Crystal	Symmetry	Case	Theory	Remark	Result	observed
monoclinic AcAlS₃	C2/m, No. 12	-	r2SCAN+rVV10	-	calculated widest gap near the Fermi level 2.273 eV; calculated gap between filled and empty levels 2.273 eV	-
monoclinic TeSeO₄	Cc, No. 9	-	DFT-LDA	-	calculated widest gap near the Fermi level 2.931 eV; calculated gap between filled and empty levels 2.931 eV	-
8H-SiC	P63mc	Fe substituting for Si (site 1 of 4), 3.12% Fe	HSE06 hybrid DFT	-	calculated widest gap near the Fermi level 2.431 eV; calculated gap between filled and empty levels 2.431 eV	undoped SiC (8H, P63mc): band gap 2.86 eV (indirect, exciton gap)
rhombohedral ordered Cd₀.₅Zn₀.₅Te	R3m, No. 160	neutral antisite Te on the Cd sublattice (Te_Cd) (site 4 of 4), cell size N_atoms = 48	DFT (PBEsol)	-	calculated widest gap near the Fermi level 0.543 eV; calculated gap between filled and empty levels 0.543 eV	-
tetragonal BaWO₄	-	substitutional Cs impurity at the Ba site (Cs_Ba), 1 of 4 replaced	DD-r2SCANH	-	calculated widest gap near the Fermi level 5.008 eV; calculated gap between filled and empty levels 1.656 eV; net spin moment of the cell 1 μB; largest spin moment on one atom 0.465 μB	-
monoclinic In₇P₄As₃	Cm, No. 8	neutral missing In atom (v_In) (site 1 of 7), cell size N_atoms = 42	AK13	doubtful: the moment doesn't fit the electron count, so bands are partly filled on this k-mesh	calculated widest gap near the Fermi level 0.966 eV; calculated gap between filled and empty levels 0.000 eV	-
orthorhombic WMoS₂Se₂	Pmn2₁, No. 31	-	TPSSh	-	calculated widest gap near the Fermi level 1.438 eV; calculated gap between filled and empty levels 1.438 eV	WMoS2Se2 (alloy, P63/mmc): optical gap 1.74 eV (nanostructure, UV-Vis absorbance)
Na5NpO6	C2/m	neutral Na vacancy (site 2 of 3), 36-atom cell	HLE17	-	calculated widest gap near the Fermi level 0.830 eV; calculated gap between filled and empty levels 0.000 eV	-